Simulation summary

When Na2CdSi [F-43m] is calculated with LDA, the arithmetic mean of the Voigt and Reuss shear moduli is 22.77 GPa, the E_Hill is 58.14 GPa, the C11 is 64.35 GPa, the C12 is 32.92 GPa, the C44 is 29.20 GPa and the νH is 0.277.
When cubic ZrC is calculated with PET-OMAD-S (machine-learned potential), the arithmetic mean of the Voigt and Reuss shear moduli is 141.1 GPa, the E_Hill is 351.3 GPa, the C11 is 493.0 GPa, the C12 is 97.92 GPa, the C44 is 112.3 GPa and the νH is 0.245. Measurements on ZrC (Fm-3m) find a shear modulus of 170 GPa (cubic, polycrystal, 293 K), a Young's modulus of 388 GPa (polycrystal, 298 K), a C11 of 472 GPa (cubic, single crystal, 298 K), a C12 of 98.7 GPa (single crystal, 298 K, carbon-deficient, ZrC0.89 to ZrC0.94), a C44 of 160 GPa (roughly, at room temperature, from phonon dispersion curves) and a Poisson's ratio of 0.196.
We ran MACE-MPA-0 (machine-learned potential) on Hf2GeSiO8 [I-4] and found that its arithmetic mean of the Voigt and Reuss shear moduli is 96.47 GPa, its E_Hill is 252.9 GPa, its C11 is 411.2 GPa, its C12 is 168.2 GPa, its C13 is 140.2 GPa and its C33 is 312.0 GPa.
When MnPt4Ni3 [P4mm] is calculated with PET-OMat-S (machine-learned potential), the arithmetic mean of the Voigt and Reuss shear moduli is 75.56 GPa, the E_Hill is 198.3 GPa, the C11 is 255.6 GPa, the C12 is 156.1 GPa, the C13 is 136.9 GPa and the C33 is 222.2 GPa.
When TiNiCuAl [P4mm] is calculated with PET-OMat-S (machine-learned potential), the arithmetic mean of the Voigt and Reuss shear moduli is 31.01 GPa, the E_Hill is 86.36 GPa, the C11 is 136.7 GPa, the C12 is 133.6 GPa, the C13 is 126.0 GPa and the C33 is 164.8 GPa.
We ran PET-OMat-S (machine-learned potential) on TaSbO5 [Pm] and found that its arithmetic mean of the Voigt and Reuss shear moduli is 66.00 GPa, its E_Hill is 176.0 GPa, its νH is 0.334, its speed of sound (longitudinal, polycrystalline) is 6.413 km s⁻¹, its isotropic aggregate VS is 3.205 km s⁻¹ and its ΘD (elastic) is 442.8 K.
When 1T-HfSe2 [P-3m1] is calculated with rVV10, the arithmetic mean of the Voigt and Reuss shear moduli is 23.29 GPa, the E_Hill is 57.44 GPa, the C11 is 112.2 GPa, the C12 is 23.68 GPa and the C13 is 11.25 GPa.
When ErHf2Zr [Pmm2] is calculated with PET-OMat-S (machine-learned potential), the arithmetic mean of the Voigt and Reuss shear moduli is 56.49 GPa, the E_Hill is 137.7 GPa, the νH is 0.219, the speed of sound (longitudinal, polycrystalline) is 3.853 km s⁻¹, the isotropic aggregate VS is 2.311 km s⁻¹ and the ΘD (elastic) is 263.3 K.
We ran MACE-MPA-0 (machine-learned potential) on Cr3Mn3Bi2 [P-6m2] and found that its arithmetic mean of the Voigt and Reuss shear moduli is 31.28 GPa, its E_Hill is 80.00 GPa, its C11 is 85.03 GPa, its C12 is 41.33 GPa, its C13 is 39.32 GPa and its C33 is 144.8 GPa.
We ran PET-OMAD-S (machine-learned potential) on NaCl-type YTe and found that its arithmetic mean of the Voigt and Reuss shear moduli is 21.56 GPa, its E_Hill is 58.50 GPa and its energy difference ΔE with respect to the P-6m2 phase is 4.55 meV atom⁻¹.
When PbSi2CGe2 [Imm2] is calculated with MACE-MPA-0 (machine-learned potential), the arithmetic mean of the Voigt and Reuss shear moduli is 16.60 GPa and the E_Hill is 43.98 GPa.
We ran PET-OMAD-S (machine-learned potential) on In2Ga3AlN6 [P3m1] and found that its arithmetic mean of the Voigt and Reuss shear moduli is 76.50 GPa, its E_Hill is 198.0 GPa, its C11 is 263.9 GPa, its C12 is 110.0 GPa, its C13 is 93.31 GPa and its C33 is 323.1 GPa.
When CdHg4Te5 [I-4m2] is calculated with Stillinger-Weber (force field), the arithmetic mean of the Voigt and Reuss shear moduli is 15.44 GPa, the E_Hill is 41.31 GPa, the C11 is 65.03 GPa, the C12 is 27.51 GPa, the C13 is 34.60 GPa and the C33 is 57.84 GPa. Experimentally, Hg0.8Cd0.2Te (alloy, F-43m) has a Young's modulus of 48.1 GPa (single crystal, (111) face, Bridgman-grown).
We ran PBE on wurtzite SiC (starting prototype: wurtzite) and found that its arithmetic mean of the Voigt and Reuss shear moduli is 184.2 GPa, its E_Hill is 429.2 GPa and its energy difference ΔE with respect to the Imm2 phase is -362.4 meV atom⁻¹. Measurements on SiC (phase not stated) find a shear modulus of 200 GPa (ceramic) and a Young's modulus of 430 GPa.
When W3GeSi5 [Imm2] is calculated with PET-MAD-S 1.6 (machine-learned potential), the arithmetic mean of the Voigt and Reuss shear moduli is 167.4 GPa and the E_Hill is 391.5 GPa.
When NbCoCu [Imma] is calculated with PET-OMat-S (machine-learned potential), the arithmetic mean of the Voigt and Reuss shear moduli is 76.78 GPa and the E_Hill is 201.5 GPa.
We ran PET-MAD-S 1.6 (machine-learned potential) on Zr4WSi5 [R-3m] and found that its arithmetic mean of the Voigt and Reuss shear moduli is 36.05 GPa, its E_Hill is 99.07 GPa, its C11 is 191.0 GPa, its C12 is 97.29 GPa, its C13 is 113.8 GPa and its C33 is 151.6 GPa.
When defect chalcopyrite CdIn2Te4 [I-4] is calculated with r2SCAN, the arithmetic mean of the Voigt and Reuss shear moduli is 14.05 GPa, the E_Hill is 35.58 GPa, the C11 is 35.89 GPa, the C12 is 18.50 GPa and the C13 is 20.42 GPa.
We ran r2SCAN+D3(BJ)-ATM on HfZrO4 [Pmmn] and found that its arithmetic mean of the Voigt and Reuss shear moduli is 69.66 GPa, its E_Hill is 187.3 GPa, its νH is 0.344, its speed of sound (longitudinal, polycrystalline) is 5.943 km s⁻¹ and its isotropic aggregate VS is 2.897 km s⁻¹.
We ran PET-MAD-S 1.6 (machine-learned potential) on Cs5RbCl6 [P2/m] and found that its arithmetic mean of the Voigt and Reuss shear moduli is 12.60 GPa and its E_Hill is 30.71 GPa.
We ran GFN1-xTB (tight binding) on GaB3P4 [P-43m] and found that its arithmetic mean of the Voigt and Reuss shear moduli is 78.69 GPa, its E_Hill is 194.8 GPa, its C11 is 210.2 GPa, its C12 is 80.68 GPa, its C44 is 89.61 GPa and its νH is 0.238.
When TiCo2Hg [Fm-3m] is calculated with PET-OMat-S (machine-learned potential), the arithmetic mean of the Voigt and Reuss shear moduli is 40.85 GPa, the E_Hill is 112.6 GPa, the C11 is 187.0 GPa, the C12 is 138.8 GPa, the C44 is 58.10 GPa and the νH is 0.379.
When hcp Mg [P63/mmc] is calculated with MACE-MPA-0 (machine-learned potential), the arithmetic mean of the Voigt and Reuss shear moduli is 18.80 GPa, the E_Hill is 48.47 GPa, the C11 is 62.59 GPa, the C12 is 28.30 GPa, the C13 is 22.82 GPa and the C33 is 72.09 GPa. Experiment gives it a shear modulus of 17.4 GPa (hcp), a Young's modulus of 44.8 GPa (298 K), a C11 of 59.2 GPa (hexagonal, single crystal, 298 K, adiabatic), a C12 of 26.12 GPa (hexagonal, single crystal, 298 K), a C13 of 21.8 GPa (hexagonal, single crystal, 298 K) and a C33 of 61.7 GPa (hexagonal, single crystal, 293 K, ultrasonic).
We ran PBE on In2GaP3 [P3m1] and found that its arithmetic mean of the Voigt and Reuss shear moduli is 35.36 GPa, its E_Hill is 89.45 GPa, its C11 is 114.8 GPa, its C12 is 38.83 GPa and its C13 is 33.36 GPa.